Simulation summary

| Crystal | Symmetry | Case | Theory | Volume [Å³ per atom] | measured |
|---|---|---|---|---|---|
| CsCu₂Cl₃ | Cmcm | - | DFT (PBE) | 29 | volume = 26.35 Å³/atom (diffraction) |
| Tl₂Te₅ | I4/m | - | PW91 | 36 | - |
| Zr2Ga3Al3 | I-4m2 | +1.6% biaxial strain in the (001) plane | PET-OMAD-S (machine-learned potential) | 17 | - |
| Nb2Zr3N5 | R-3m | - | DFT (PBE) | 12 | - |
| BaAuBi | P6₃/mmc | at 1 GPa | SevenNet-0 (machine-learned potential) | 33 | BaAuBi (P63/mmc) at ambient pressure: volume = 31.84 Å³/atom (diffraction) |
| Cd2ZnSeTe2 | P3m1 | +1.5% biaxial strain in the (0001) plane | DFT (PBEsol) | 31 | - |
| Si₃C₂Ge | I4̄m2 | -4.5% biaxial strain in the (001) plane | DFT-LDA | 12 | - |
| NiAs-type SnCu | P6₃/mmc | -3% uniaxial strain along [0001] | DFT (PBEsol) | 18 | unstrained SnCu (P63/mmc): volume = 19.33 Å³/atom (diffraction) |
| Lu₂O₃ | P3̄m1 | - | PET-OMat-S (machine-learned potential) | 13 | Lu2O3 (I213): volume = 13.94 Å³/atom (diffraction) |
| MgSn₅O₆ | P4mm | +0.75% biaxial strain in the (001) plane | CHGNet 0.3.0+D3(BJ) (machine-learned potential) | 17 | - |
| Zr₂NbCN₂ | Cm | Cm order with 67% unlike pairs | r2SCAN meta-GGA | 13 | - |
| MgZnO₂ | R3m | +1% biaxial strain in the (0001) plane | MACE-MPA-0 (machine-learned potential) | 12 | - |
| SnSi₅ | Imm2 | -3% biaxial strain in the (001) plane | GFN1-xTB (tight binding) | 23 | - |
| ZrPtS4 | P2/m | -0.75% biaxial strain in the (100) plane | r2SCAN+D3(BJ) | 20 | - |
| Ba₂PbGeF₁₂ | C2/m | -1.5% uniaxial strain along [010] | DFT (PBEsol) | 15 | - |
| HfTi3O8 | C222 | +0.75% uniaxial strain along [100] | GFN1-xTB (tight binding) | 11 | - |
| Co₆HfZr₂Si₆ | C2/m | - | PET-OMat-S (machine-learned potential) | 13 | - |
| RuSi | P6₃/mmc | - | PET-OMat-S (machine-learned potential) | 14 | - |
| La₄Zr₃O₁₂ | R3̄ | -1.6% biaxial strain in the (10-10) plane | PET-MAD-S 1.6 (machine-learned potential) | 13 | - |
| Cd₂STe | R3m | at 1 GPa | SevenNet-l3i5 (machine-learned potential) | 30 | - |
| CaPbPI | Pmm2 | - | DFT (PBE) | 42 | - |
| SnBeTe₂ | R3̄m | at 3 GPa | PET-OMAD-S (machine-learned potential) | 23 | - |
| pyrophanite (MnTiO3) | R-3 | -4.5% biaxial strain in the (0001) plane | rigid-ion Morse (force field) | 11 | unstrained MnTiO3 (R-3): volume = 10.89 Å³/atom (diffraction) |
| CuSnO₂ | P4mm | - | r2SCAN+rVV10 | 16 | - |
| CdInGaSe₄ | I4̄ | -3% biaxial strain in the (110) plane | PET-OMat-S (machine-learned potential) | 27 | - |
| B₄SbAs₃ | P4̄3m | - | GFN1-xTB (tight binding) | 14 | - |
| α-quartz SiO₂ | P3₁21 | +0.75% biaxial strain in the (0001) plane | non-SCC DFTB (tight binding) | 12 | unstrained SiO2 (P3221): volume = 12.57 Å³/atom (diffraction) |
| TaVO₅ | I4mm | at 4 GPa | DFT (PBEsol) | 17 | TaVO5 (Pnma) at ambient pressure: volume = 16.19 Å³/atom (diffraction) |
| NbWS₄ | P6̄m2 | -1% biaxial strain in the (0001) plane | GFN1-xTB (tight binding) | 17 | - |
| NbW | Cmmm | - | DFT (PBE) | 17 | - |
| AuCuSn₂ | R3 | - | DFT (PBE) | 22 | - |
| defect chalcopyrite CdIn₂Se₄ | - | +1.2% biaxial strain in the (100) plane | PET-OMAD-S (machine-learned potential) | 28 | - |